First-principles data

TlAlPAs (Cc, no. 9) by PBEsol → electron effective mass 0.04 m_e
K2GeBr6 (P21/c, no. 14) by PBE → calculated smallest valence-to-conduction band gap at the same k-point 1.128 eV
SbCl3, two-dimensional (2D) nanosheet by PBE → ionization potential (IP) 7.27 eV
Na2H8AsPO10 (Pm, no. 6), at 6 gigapascals by MACE-MPA-0 (machine-learned potential) → average volume per atom 9.3 Å³ per atom
Li5TiNAs2 (P4/mmm) by PBEsol (remark: without LO-TO splitting) → ω_max(Γ) 660 cm⁻¹
ordered Si0.5Sn0.5 (Pm, no. 6) by PBEsol → average nearest-neighbor distance at the 4-coordinate Sn site 2.668 angstrom
KNbS3 (R3m, no. 160) by SCAN → electron effective mass 0.42 m_e
ordered Sn0.25Ge0.625Si0.125 (I-42m, no. 121), ε_biax = +2% in the (001) plane by PET-OMAD-S (machine-learned potential) → strain energy E_s 5.222 meV atom⁻¹, half-trace of the in-plane stress tensor (compression negative) 1.645 GPa
BiI (F-43m, no. 216) by PBE+D3(BJ) → average volume per atom 51.4 Å³ per atom [experiment: BiI (C2/m): volume 39.78 Å³/atom (diffraction)]
ordered In0.4Ga0.4Al0.2N (R3m, no. 160) by GFN1-xTB (tight binding) → average volume per atom 12.2 Å³ per atom
NbSi3C4 (P3m1, no. 156) by r2SCAN+rVV10 → density of states within about 0.2 eV of the Fermi energy 0.295 states/eV per atom
Ba2SrTi3O9 (Cmmm), at 8 GPa by PBE+U (remark: doubtful) → reciprocal of the direction-averaged inverse hole effective mass 1.077 m_e
Fe2Co3Pt (Cmmm, no. 65) by PBE (remark: without LO-TO splitting) → ω_max(Γ) 280 cm⁻¹
VTe2 (Pa-3, no. 205) by r2SCAN → density 6.492 g/cm3, average nearest-neighbour interatomic distance 2.817 angstrom, cell length a 6.791 angstrom, average nearest-neighbor distance at the 6-coordinate V site 2.828 angstrom
Ba3TaRu2O9 (P4/mmm, no. 123) by SevenNet-l3i5 (machine-learned potential) (remark: not the ground state) → average volume per atom 13.7 Å³ per atom
ordered In0.25Ga0.75Sb0.75As0.25 (P3m1, no. 156) by LDA → density of states within about 0.2 eV of the Fermi energy 0.057 states/eV per atom
Mg3N2O8 (P21/c, no. 14), uniaxially strained by +1% along [001] by PBE → maximum first-shell bond length around magnesium 2.169 angstrom, average strain perpendicular to the loading direction -0.204 %
ordered W0.5Mo0.5Te2 (P-3m1, no. 164) by HSE06@PBE → calculated band gap 1.12 eV
ordered Hf0.5Zr0.5O2 (I41/amd, no. 141) by r2SCAN (remark: doubtful: it includes the strain energy of another functional's geometry) → E_f -3.79 eV per atom
pyrite-type ZnS2 by PBEsol → calculated smallest valence-to-conduction band gap at the same k-point 1.676 eV
MnFeNi2 (C2/m, no. 12) by MACE-MPA-0 (machine-learned potential) (remark: not the ground state) → E_f 0.03 eV per atom
In3Ga2AlN6 (Cm, no. 8), uniaxially strained by +1% along [001] by GFN1-xTB (tight binding) → average volume per atom 14.9 Å³ per atom
CuRh2Se4 (Fd-3m, no. 227) by r2SCAN → density of states within about 0.4 eV of the Fermi energy 0.448 states/eV per atom
Mg2PBr (R3m, no. 160) by PBE+D3(BJ) → cell length a 4.237 angstrom, cell parameter along the c axis 20.43 angstrom, density 2.502 g/cm3, average nearest-neighbour interatomic distance 2.482 angstrom